| crystal | space group | case | experiment | method | remark | result |
|---|---|---|---|---|---|---|
| In2PAs | P3m1, trigonal | - | - | GW (G0W0 from PBE) | - | theoretical E_gap 0.6 eV |
| In4PAs2Sb | R3m, rhombohedral | - | - | SevenNet-l3i5 (machine-learned potential) | - | lowest Γ-point phonon frequency excluding acoustic modes (imaginary reported as negative) 29.93 cm-1 |
| SrSnMoO6 | P312, trigonal | - | - | HSE06@PBE | - | theoretical direct band gap 3.929 eV |
| K4SbTaO6 | P3, trigonal | uniaxially strained by -1.5% along [0001] | - | LDA | - | theoretical direct band gap 3.040 eV |
| BaMnP2O8 | P-3m1, trigonal | - | - | PBE+U | - | lattice constant a 5.150 Å; c 7.435 Å |
| InAg3O2 | Cmce, orthorhombic | biaxial ε∥ = -1.5%, (100) plane | - | PET-OMat-S (machine-learned potential) | doubtful: it relaxed to a cell whose proportions differ from the given one's by over 8% | volume 20 Å3/atom |
| Ti3ZrNb2N6 | P3m1, trigonal | in the unit cell of Hf3ZrNb2N6 | - | r2SCAN | - | mean distance to the closest neighbouring atom 2.222 Å; average nearest-neighbor distance at the 6-coordinate Ti site 2.211 Å |
| CdZnO2 | P4/mmm | - | - | rev-vdW-DF2 | - | formation enthalpy -1.1 eV atom⁻¹ |
| Sc2InGaO6 | P-6m2, hexagonal | - | - | GW (G0W0 from PBE) | - | theoretical direct band gap 3.737 eV |
| KLaHf2O6 | Amm2 | - | - | PBEsol | - | hole effective mass (harmonic mean over directions) 1.329 m₀ |
| CdMn2O4 | I41/a, tetragonal | - | - | SevenNet-0 (machine-learned potential) | not the ground state | elastic constant C44 53.87 GPa; polycrystalline Poisson's ratio ν (Hill average) 0.383; longitudinal sound speed in the polycrystalline material 5.703 km s⁻¹; transverse wave speed cT in a polycrystalline solid 2.484 km s⁻¹; Debye temperature (elastic) 360.0 K |
| Heusler Ni2MnSn | Fm-3m | -0.8% biaxial strain in the (111) plane | unstrained Ni2MnSn (Fm-3m): volume = 13.85 Å³/atom (diffraction) | MACE-MPA-0 (machine-learned potential) | - | volume 14 Å3/atom |